DFT-HSE06 gives Zn substituting for Au (Zn_Au) (site 1 of 3) in ScAu3O6 in P-1, triclinic (1 in 9) a calculated largest spacing between adjacent energy levels near the Fermi level of 2.272 eV and a calculated energy separation between the highest filled and lowest empty states of 0.000 eV.
PBE0-1/3 predicts that NaAcFeH6 in P3m1, trigonal has a calculated largest spacing between adjacent energy levels near the Fermi level of 4.815 eV and a calculated energy separation between the highest filled and lowest empty states of 4.815 eV.
HSEsol predicts that Zn17CdSe18 in Cm, monoclinic has a calculated largest spacing between adjacent energy levels near the Fermi level of 2.127 eV and a calculated energy separation between the highest filled and lowest empty states of 2.127 eV.
DFT-HSE06 gives Ba2LaTaO6 in R-3, rhombohedral a calculated largest spacing between adjacent energy levels near the Fermi level of 5.076 eV and a calculated energy separation between the highest filled and lowest empty states of 5.076 eV.
r²SCAN+D3(BJ)-ATM gives Lu substituting for Sr in SrZrO3 in Pnma (1 in 8) a calculated largest spacing between adjacent energy levels near the Fermi level of 4.501 eV and a calculated energy separation between the highest filled and lowest empty states of 0.000 eV.
HSEsol predicts that a neutral Te monovacancy (V_Te) (site 1 of 2) in CsCrTe2 in R3m, rhombohedral (28-atom cell) has a calculated largest spacing between adjacent energy levels near the Fermi level of 0.505 eV, a calculated energy separation between the highest filled and lowest empty states of 0.000 eV, a cell spin magnetic moment of 23 Bohr magnetons and a largest local spin magnetic moment μ_spin of 3.711 Bohr magnetons.
CAM-B3LYP predicts that Au substituting for Nb in fergusonite LaNbO4 in C2/c (1 in 4) has a calculated largest spacing between adjacent energy levels near the Fermi level of 6.213 eV and a calculated energy separation between the highest filled and lowest empty states of 6.213 eV. Experimentally, undoped LaNbO4 (monoclinic fergusonite, C2/c) has a band gap of 4.35 eV (powder, UV-vis diffuse reflectance).
DFT-HSE06 predicts that LiFeMoO4Cl in P2_1/m, monoclinic (remark: doubtful) has a calculated largest spacing between adjacent energy levels near the Fermi level of 2.652 eV.
DFT-HSE06 gives a neutral S monovacancy (V_S) in Cd2Hg2SSe3 in P3m1, trigonal (32-atom cell) a calculated largest spacing between adjacent energy levels near the Fermi level of 1.309 eV and a calculated energy separation between the highest filled and lowest empty states of 1.309 eV.
PBEsol0 predicts that Lu substituting for Ac (Lu_Ac) in AcIrH6 in R-3m, rhombohedral (1 in 4) has a calculated largest spacing between adjacent energy levels near the Fermi level of 4.452 eV and a calculated energy separation between the highest filled and lowest empty states of 4.452 eV.
DFT-r2SCAN predicts that Mg substituting for Al (next to 4 P) in InAl3P3Sb in R3m (1 in 12) (remark: doubtful: the moment doesn't fit the electron count, so bands are partly filled on this k-mesh) has a calculated largest spacing between adjacent energy levels near the Fermi level of 0.857 eV and a calculated energy separation between the highest filled and lowest empty states of 0.000 eV.
HISS gives Gd2Ge2O7 in P1, triclinic a calculated largest spacing between adjacent energy levels near the Fermi level of 6.469 eV, a calculated energy separation between the highest filled and lowest empty states of 6.469 eV and a largest local spin magnetic moment μ_spin of 6.938 Bohr magnetons.
DFT-HSE06 predicts that a two-dimensional structure of SnZnSSe has a calculated largest spacing between adjacent energy levels near the Fermi level of 2.522 eV and a calculated energy separation between the highest filled and lowest empty states of 2.522 eV.
DFT-r2SCAN gives In substituting for Zn (In_Zn) (site 3 of 3) in MgZn3Se3Te in R3m, rhombohedral (1 in 12) a calculated largest spacing between adjacent energy levels near the Fermi level of 1.320 eV and a calculated energy separation between the highest filled and lowest empty states of 0.000 eV.
r²SCANh gives In6AlP7 in Cm, monoclinic a calculated largest spacing between adjacent energy levels near the Fermi level of 1.803 eV and a calculated energy separation between the highest filled and lowest empty states of 1.803 eV.
DFT-HSE06 gives Sn substituting for Ge (Sn_Ge) in MgAg2GeS4 in I-4, tetragonal (1 in 5) a calculated largest spacing between adjacent energy levels near the Fermi level of 2.337 eV and a calculated energy separation between the highest filled and lowest empty states of 2.337 eV.